Computed values

r2SCAN run on Cu₄Ni₃ [I4/mmm], neutral Ni vacancy (next to 4 Cu and 8 Ni), simulation box of 35 atoms finished: density of electronic states g(E) within roughly 0.4 eV on either side of the Fermi level = 0.783 states/eV per atom, largest local spin magnetic moment μ_spin = 0.665 μB
TPSS run on Rh₃Te₈ [R-3] finished: density of electronic states g(E) within roughly 0.4 eV on either side of the Fermi level = 0.349 states/eV per atom
PBEsol run on Pd₂Si (palladium silicide) [P4/nmm] finished: density of electronic states g(E) within roughly 0.4 eV on either side of the Fermi level = 0.177 states/eV per atom
HSE06+D3(BJ) run on Ta2WMoSe8 [P3m1], P substituting for Se (site 1 of 8), 1 in 24 finished: density of electronic states g(E) within roughly 0.4 eV on either side of the Fermi level = 0.279 states/eV per atom
r2SCAN run on Sc4SbTe3 [Pmm2] finished: density of electronic states g(E) within roughly 0.4 eV on either side of the Fermi level = 0.597 states/eV per atom
PBEsol run on W₂La₃N₆ [I4/mmm] finished: density of electronic states g(E) within roughly 0.4 eV on either side of the Fermi level = 0.353 states/eV per atom
PBEsol run on Ta2MoAlN2 [P21/m], neutral Mo vacancy, 24-atom cell finished: density of electronic states g(E) within roughly 0.4 eV on either side of the Fermi level = 0.343 states/eV per atom
HSE06+D3(BJ) run on TaHfTiSe₆ [P3m1] finished: density of electronic states g(E) within roughly 0.4 eV on either side of the Fermi level = 0.240 states/eV per atom
HSE06 run on Al₃CuTi₂ [P6₃/mmc] finished: density of electronic states g(E) within roughly 0.4 eV on either side of the Fermi level = 0.361 states/eV per atom, spin polarisation near the Fermi level = -34.03 %, largest local spin magnetic moment μ_spin = 0.819 μB
r2SCAN run on Sn₃Mg₆Ba₂ [P31m], substitutional Ca on the Mg site (7-fold site), site fraction 1/18 finished: density of electronic states g(E) within roughly 0.4 eV on either side of the Fermi level = 0.346 states/eV per atom
r²SCAN+SOC run on Ag₇Pd₃ [P-1], substitutional Cd on the Ag site (site 3 of 4), site fraction 1/21 finished: density of electronic states g(E) within roughly 0.4 eV on either side of the Fermi level = 0.277 states/eV per atom
PBEsol run on ordered SrMg₂Sn₀.₅Ge₁.₅ [P-4m2] finished: density of electronic states g(E) within roughly 0.4 eV on either side of the Fermi level = 0.213 states/eV per atom
BEEF-vdW run on CuAg₂SiS₄ [I-4], substitutional Sb on the Si site, site fraction 1/4 finished: density of electronic states g(E) within roughly 0.4 eV on either side of the Fermi level = 0.593 states/eV per atom
PBEsol run on SnNbS₃Se [Ima2] finished: density of electronic states g(E) within roughly 0.4 eV on either side of the Fermi level = 0.388 states/eV per atom
AM05 run on IrCa₄ [Pm-3m] finished: density of electronic states g(E) within roughly 0.4 eV on either side of the Fermi level = 0.657 states/eV per atom
r2SCAN run on ordered Ta₀.₂₅Nb₀.₇₅S₂ [R-3m] finished: density of electronic states g(E) within roughly 0.4 eV on either side of the Fermi level = 0.502 states/eV per atom
AM05 run on Bi₂SnY₄ [I-42d] finished: density of electronic states g(E) within roughly 0.4 eV on either side of the Fermi level = 0.865 states/eV per atom
r2SCAN run on Ga₂CuRh₄Fe [P4/mmm], neutral Fe vacancy, simulation box of 32 atoms finished: density of electronic states g(E) within roughly 0.4 eV on either side of the Fermi level = 0.626 states/eV per atom, spin polarisation near the Fermi level = -15.25 %, net spin magnetisation per cell = 14.84 μB, largest local spin magnetic moment μ_spin = 3.465 μB
HISS run on alpha-tin [Fd-3m] finished: density of electronic states g(E) within roughly 0.4 eV on either side of the Fermi level = 0.029 states/eV per atom
LDA run on Sc₄O [Pm-3m] finished: density of electronic states g(E) within roughly 0.4 eV on either side of the Fermi level = 1.406 states/eV per atom
r2SCAN run on CuCo₃ [P4/mmm], neutral Co vacancy (next to 12 Co), simulation box of 32 atoms finished: density of electronic states g(E) within roughly 0.4 eV on either side of the Fermi level = 0.757 states/eV per atom, spin polarisation near the Fermi level = -65.48 %, net spin magnetisation per cell = 42.26 μB, largest local spin magnetic moment μ_spin = 1.968 μB
vdW-DF2 run on SnCuCoSc [F-43m], substitutional Au on the Cu site, site fraction 1/8 finished: density of electronic states g(E) within roughly 0.4 eV on either side of the Fermi level = 0.841 states/eV per atom
HSE12s run on AgCoMo₆ [Pm-3], neutral Co-on-Ag antisite, simulation box of 32 atoms finished: density of electronic states g(E) within roughly 0.4 eV on either side of the Fermi level = 0.541 states/eV per atom, spin polarisation near the Fermi level = 6.00 %, largest local spin magnetic moment μ_spin = 2.590 μB
HISS run on Ba3Sr2CaPd3Ag3 [C2] finished: density of electronic states g(E) within roughly 0.4 eV on either side of the Fermi level = 0.424 states/eV per atom, formation energy referenced to the Amm2 phases of BaSrPdAg and BaCaPdAg = 1.114 meV per atom
r2SCAN run on CaPt2ZnSi [P4/nmm], neutral Si vacancy, 30-atom cell finished: density of electronic states g(E) within roughly 0.4 eV on either side of the Fermi level = 0.412 states/eV per atom
PBEsol run on NiAs-type AlAs [P63/mmc], Li substituting for Al, 1 in 18 (remark: doubtful) finished: density of electronic states g(E) within roughly 0.4 eV on either side of the Fermi level = 0.318 states/eV per atom
HLE17 run on Al (aluminum) [I4/mmm], substitutional In impurity, site fraction 1/36 finished: density of electronic states g(E) within roughly 0.4 eV on either side of the Fermi level = 0.386 states/eV per atom
r2SCAN run on Co₃Fe₅B₈ [Pm], neutral B vacancy (site 3 of 8), simulation box of 32 atoms finished: density of electronic states g(E) within roughly 0.4 eV on either side of the Fermi level = 0.501 states/eV per atom, spin polarisation near the Fermi level = -38.42 %, net spin magnetisation per cell = 16.09 μB, largest local spin magnetic moment μ_spin = 2.108 μB
PBEsol+SOC run on Fe₆V₇ [R-3m] finished: density of electronic states g(E) within roughly 0.4 eV on either side of the Fermi level = 1.297 states/eV per atom, largest local spin magnetic moment μ_spin = 0.887 μB, largest single-atom μ_orb (magnitude) = 0.031 μB
mBEEF run on PdTi₅Sb₂ [C2/c], substitutional Hf on the Ti site (6-fold site), site fraction 1/20 finished: density of electronic states g(E) within roughly 0.4 eV on either side of the Fermi level = 1.128 states/eV per atom
r²SCAN+rVV10 run on Pt₂RuSc₃ [P4/mmm], neutral Ru-on-Pt antisite, simulation box of 24 atoms finished: density of electronic states g(E) within roughly 0.4 eV on either side of the Fermi level = 0.367 states/eV per atom
vdW-DF-cx run on L12 Fe₃Ge finished: density of electronic states g(E) within roughly 0.4 eV on either side of the Fermi level = 0.958 states/eV per atom, spin polarisation near the Fermi level = -45.73 %, largest local spin magnetic moment μ_spin = 2.191 μB; vs expt.: ordered moment 2.2 μB (for Fe, by magnetisation measurements)